Computed values

crystal, space group, measured, method, modulus of rigidity [GPa], Young's modulus [GPa], ν, mass per unit volume [g/cm³], bulk modulus of elasticity [GPa], A^U
PtAlSi, "F-43m, #216", -, r2SCAN, 43.6, 120, 0.38, 8.52, 166, 0.64
Mn2ZrTe4, "C2/m, #12", -, r2SCAN+rVV10, 25.8, 65.3, 0.27, 6.25, 46.0, 0.25
Cs3TaS4, "Pnma, #62", -, r2SCAN+rVV10, 6.8, 18.3, 0.34, 4.16, 18.8, 0.26
Ca3Mg2Zn, "P4/mmm, #123", -, r2SCAN, 16.6, 41.8, 0.26, 2.24, 28.7, 3.0
Fe11Ge5, "P4/mmm, #123", -, r2SCAN, 40.5, 111, 0.38, 8.06, 152, 7.1
Hf2N2Te, "P-3m1, #164", -, r2SCAN, 77.8, 199, 0.28, 10.4, 149, 0.10
Sr2CuSn3, "Fmmm, #69", -, r2SCAN, 29.1, 71.7, 0.23, 5.55, 41.7, 0.58
SrZrO3, Pnma, "Young's modulus 169.5 GPa (perovskite, ceramic, pressureless sintered, nanoindentation), Poisson's ratio 0.25, density 5.45 g/cm³, bulk modulus 157 GPa (powder, quoted from McKnight et al. and Knight and Bull)", r2SCAN, 89.7, 227, 0.26, 5.43, 160, 0.03